1. SrAl2HfO6 (strontium aluminum hafnium oxide) in R32: LDA E_form -3.5 eV atom⁻¹
2. LaLuAl2O6 (lanthanum lutetium aluminum oxide) in P-3m1: HSE calculated band-gap energy 5.0 eV
3. WN in Pnma: SCAN (remark: doubtful: it includes the strain energy of another functional's geometry) E_form -0.2 eV atom⁻¹; vs measured: WN (δ, WC-type, P-6m2): formation enthalpy = -24.5 kJ/mol (298 K)
4. CuAlF6 (copper aluminum fluoride) in R-3: SevenNet-l3i5 (machine-learned potential) mean atomic volume 11 Å³/atom
5. Ba2 Mn1 O8 P2 in C2/m, biaxial ε∥ = -0.8%, (001) plane: PBEsol+DMFT largest long-lived d-shell local moment in the paramagnetic state 4.848 Bohr magnetons, max. instantaneous d moment 4.863 Bohr magnetons
6. Ca2Ni3As (calcium nickel arsenide) in R-3m, applied [0001]–[11-20] shear of +1.2%: r²SCAN N(E) within ~0.2 eV of EF 0.540 states/eV per atom, strain energy Es 0.242 meV per atom, shear stress 0.398 GPa
7. C4H4Cl2HgN2O in P21/c, at 4.5 GPa: SCAN+rVV10 effective mass of electrons 1.47 m0
8. C4H9PO4Se in Pc, at 2 GPa: HLE16 calculated band-gap energy 3.9 eV
9. Zr2SnSe6 (zirconium tin selenide) in C2/m: rev-vdW-DF2 (remark: doubtful: the gap is so narrow that the bands may be inverted) effective mass of electrons 0.45 m0
10. CsAuHgTe2 (cesium gold mercury telluride) in Cmme: GGA-PBEsol (remark: doubtful) mean electronic dielectric constant ε∞ 8.032, directionally averaged long-wavelength refractive index 2.834
11. TiZnSn in P63/mmc, on the lattice of TiZnAl: r²SCAN average nearest-neighbor distance 2.589 angstrom, ⟨dNN⟩ (Sn site, 3-fold coordination) 2.454 angstrom
12. Pt2NbGe2 (platinum niobium germanide) in I4/mmm: vdW-DF2 N(E) within ~0.2 eV of EF 1.063 states/eV per atom
13. zinc blende SiGe: GFN1-xTB (tight binding) mean atomic volume 23 Å³/atom
14. C6 Si5 Sn1 in R3, -3% strain along the [0001] axis, no transverse cell relaxation: GGA-PBEsol directionally averaged hole effective mass (harmonic mean) 0.738 m0, strain energy Es 16.01 meV per atom, longitudinal stress in uniaxial tension (+) or compression (−) -15.48 GPa
15. stannite copper manganese tin sulfide: LDA magnetic moment 0.6 μB/atom; vs measured: saturation moment per atom = 0.5875 μB (in a saturating field, 1.4 K, vibrating-sample magnetometry)
16. Ti-Nb-Ni-Al compound TiNbNi2Al4 in Pmm2: GGA-PBEsol (remark: without LO-TO splitting) maximum zone-center phonon frequency (no LO-TO splitting) 386 cm^-1
17. In4HgTe3 (indium mercury telluride) in Fmmm: GGA-PBEsol mean atomic volume 29 Å³/atom
18. Fe10CoPd in C2/m, +1% uniaxial strain along [010]: r2SCAN+rVV10 calculated band-gap energy 0.0 eV
19. TaPt6Ga in P4/mmm: PET-OMat-S (machine-learned potential) bulk elastic modulus 225 GPa
20. B5 Bi2 P1 Sb2 in I-4m2: HSE (remark: doubtful: it includes the strain energy of another functional's geometry) E_form 0.5 eV atom⁻¹
21. La-Pd-Tl compound La2Pd2Tl in P4/mbm: GGA-PBEsol mean atomic volume 24 Å³/atom
22. Ni4Rh5Zn in P4/mmm: MACE-MPA-0 (machine-learned potential) (remark: without LO-TO splitting) maximum zone-center phonon frequency (no LO-TO splitting) 206 cm^-1
23. Pt-Li compound Pt5Li4 in I4/mmm: PET-OMat-S (machine-learned potential) (remark: without LO-TO splitting) maximum zone-center phonon frequency (no LO-TO splitting) 445 cm^-1
24. C6H4BClF3AsO2 in C2/c: rVV10 mean atomic volume 13 Å³/atom
25. Ta2Mn4GeSi in P4/mmm: PET-OMat-S (machine-learned potential) mean atomic volume 13 Å³/atom
26. Hf-V-W compound Hf2VW3 in P4/mmm: GGA-PBEsol (remark: without LO-TO splitting) maximum zone-center phonon frequency (no LO-TO splitting) 272 cm^-1
27. YSc2AlN4 (yttrium scandium aluminum nitride) in C2/m, biaxial ε∥ = +2%, (010) plane: GGA-PBEsol mean atomic volume 12 Å³/atom
28. ZrO2 in Pca21, -1.5% biaxial strain in the (010) plane: HSE distance from O to its farthest first-shell neighbor 2.238 angstrom, out-of-plane strain normal to (010) 1.032 %
29. Cd6 S1 Te5 in P3m1: TASK calculated band-gap energy 1.6 eV
30. MnGaGe (manganese gallium germanide) in P4/nmm, biaxial ε∥ = +1.2%, (001) plane: PBEsol+DMFT largest long-lived d-shell local moment in the paramagnetic state 1.832 Bohr magnetons, max. instantaneous d moment 2.535 Bohr magnetons
31. Sr5PbSe6 (strontium lead selenide) in P-31m: GGA-PBEsol bulk elastic modulus 45 GPa
32. MoReS4 (molybdenum rhenium sulfide) in P2_1/m, at 4 GPa: r2SCAN+rVV10 N(E) within ~0.4 eV of EF 0.269 states/eV per atom